Simulation summary

| Compound | Space group | Method | Result | experimental value |
|---|---|---|---|---|
| SrC2 | P2 | HSE06 | calculated E_g (direct) 1.16 eV | - |
| Na3TaS4 | P-421c | r2SCANh | calculated E_g (direct) 3.19 eV; density 3.39 g/cm3; ΔE vs. competing phases 24 meV atom⁻¹ | - |
| ordered Mg0.25Zn0.75Se | Pmn2_1 | HSE06 | calculated E_g (direct) 2.73 eV | - |
| LaNbF7 | P2_1 | HSE06+D3 | calculated E_g (direct) 2.44 eV; density 4.00 g/cm3 | - |
| MgNiH4 | I4/mcm | HSE06 | calculated E_g (direct) 1.94 eV | - |
| Be3SiO4 | C222 | HSE06 | calculated E_g (direct) 3.48 eV | - |
| half-Heusler NbRuSb | - | HSE06 | calculated E_g (direct) 2.33 eV | - |
| LiCo(PO4)(OH) | P-1 | r2SCAN+U | calculated E_g (direct) 2.73 eV | - |
| CaFeO3 | P2_1/c | HSE06 | calculated E_g (direct) 1.49 eV; density 4.51 g/cm3 | - |
| CaAl2S4 | Pc | r2SCANh | calculated E_g (direct) 4.97 eV; density 2.21 g/cm3; ΔE vs. competing phases 67 meV atom⁻¹ | CaAl2S4 (Fddd): band gap = 4.63 eV (single crystal, 300 K, optical energy gap) |
| PtSb2S4 | P4/ncc | r2SCAN+rVV10 | calculated E_g (direct) 0.70 eV | - |
| NiCr2GeO6 | R3 | r2SCAN+U | calculated E_g (direct) 3.24 eV | - |